Computed values

## Cu7TiTa7TcN16 (20-1) surface (space group #12)
DFT-r2SCAN results
surface energy per unit area: 1.1 J/m^2

## Sm5Ag2Sb (112) surface (space group #140)
r²SCAN+rVV10 results
surface energy per unit area: 1.2 J/m^2

## MgNb2O4 (space group #58)
DFT-r2SCAN results
formation enthalpy: -2.8 eV per atom

## Mg3(AsO4)2 (space group P21/c), (110) surface
DFT-r2SCAN results
surface energy per unit area: 0.7 J/m^2

## Sc4HfN3 (space group P63/mmc)
DFT-r2SCAN results
crystallographic density Dx: 5.76 g/cm^3
energy above the convex hull of competing phases: 53 meV per atom
cohesive energy (E_coh): 6.20 eV per atom
density of states at the Fermi level: 0.38 per eV per atom

## ZrIn (space group Cmcm), (112) surface
DFT-PBEsol results
surface energy per unit area: 1.4 J/m^2

## CaLa2Pt3As3 (space group R-3c)
DFT-r2SCAN results
shear modulus G: 40 GPa
elastic modulus: 107 GPa

## HfTaN3 (space group R3c)
DFT-HSE06 results
theoretical bandgap: 2.8 eV

## ZrGa2Ge (space group Amm2), (001) surface
DFT-r2SCAN results
surface energy per unit area: 1.2 J/m^2

## BaHfSi3O9 (space group P-6c2)
DFT-r2SCAN results
mean atomic volume: 14 A^3/atom
experimental value: volume = 14.20 Å³/atom (diffraction)

## KInSe (space group #186)
DFT-HSE06 results
theoretical bandgap: 1.9 eV

## LuY4Co4Al3 (space group #26)
DFT-r2SCAN results
crystallographic density Dx: 6.05 g/cm^3
energy above the convex hull of competing phases: 87 meV per atom
cohesive energy (E_coh): 4.45 eV per atom
density of states at the Fermi level: 0.60 per eV per atom

## SrLaMgSbO6 (space group P21)
DFT-HSE06 results
theoretical bandgap: 5.5 eV

## Cu4Te5S (space group Pmmn)
DFT-r2SCAN results
net magnetization: 0.0 Bohr magnetons per atom

## Bi2AuTe4 (space group R-3m), (0001) surface
r²SCAN+rVV10 results
vacuum work function: 5.1 eV

## DyFeSi (space group #129)
DFT-r2SCAN results
shear modulus G: 50 GPa
elastic modulus: 127 GPa